LAK run on CeIn3 (Pm-3m, No. 221) finished: volume per atom = 28.1 Å³/atom [experiment: volume 25.80 Å³/atom (diffraction)]
B3LYP run on gamma-silicon nitride finished: θ_Debye = 1326 K [experiment: Si3N4 (phase not stated): Debye temperature 1150 K]
r2SCAN0 run on cubic scandium oxide finished: isotropic shear modulus = 93.3 GPa, polycrystalline Young's modulus E = 241 GPa, ν (polycrystalline) = 0.291, single-crystal elastic constant C11 = 305 GPa, single-crystal elastic constant C12 = 136 GPa, single-crystal elastic constant C13 = 136 GPa [experiment: shear modulus 90 GPa (cubic, 293 K), Young's modulus 229 GPa (powder, sonic resonance), Poisson's ratio 0.288 (polycrystal, 99.8% dense, ultrasonic pulse-echo)]
HSEsol run on Heusler Ru2MnSi (Fm-3m) finished: volume per atom = 12.5 Å³/atom
rev-vdW-DF2 run on potassium sulfate (K2SO4) (Pnma, No. 62) finished: K_0 = 34 GPa
revPBE run on cubic Laves phase MgCu2 finished: volume per atom = 14.9 Å³/atom [experiment: volume 14.42 Å³/atom (diffraction)]
PBEsol run on orthorhombic GeS (Pnma) finished: a-axis lattice constant = 10.292 Å, unit-cell edge length b = 3.662 Å, c-axis lattice parameter = 4.154 Å [experiment: a = 10.481, b = 3.646, c = 4.299 Å (diffraction, on the paper's own axes)]
LDA run on BaSm2ZnO5 (Pnma, No. 62) finished: static dielectric constant ε_0 = 21.7 [experiment: static permittivity 18.5 (ceramic, microwave frequency (GHz))]
vdW-DF-cx run on Pb5Ge3O11 (P3) finished: isotropic shear modulus = 22.4 GPa, polycrystalline Young's modulus E = 56.3 GPa, ν (polycrystalline) = 0.256, single-crystal elastic constant C11 = 65.6 GPa, single-crystal elastic constant C12 = 24.3 GPa, single-crystal elastic constant C13 = 18.9 GPa [experiment: shear modulus 23.82 GPa (trigonal, single crystal, 298 K, Hill average of single-crystal constants, adiabatic, ultrasonic pulse), Poisson's ratio 0.248 (trigonal, single crystal, 298 K, Hill average of single-crystal constants, adiabatic, resonance), C11 67.8 GPa (298 K, ultrasonic pulse superposition), C12 25.2 GPa (298 K, ultrasonic pulse superposition), C13 18.9 GPa (298 K, ultrasonic)]
r2SCAN+D4 run on rutile-type osmium dioxide finished: volume per atom = 10.6 Å³/atom [experiment: volume 10.75 Å³/atom (diffraction)]
r2SCAN+rVV10 run on Rh2VSn (I4/mmm, No. 139) finished: a-axis lattice constant = 4.098 Å, c-axis lattice parameter = 7.178 Å [experiment: a = 4.062, c = 7.291 Å (diffraction)]
revTPSS run on rutile cobalt(II) fluoride finished: a-axis lattice constant = 4.699 Å, c-axis lattice parameter = 3.197 Å [experiment: a = 4.7, c = 3.18 Å (rutile)]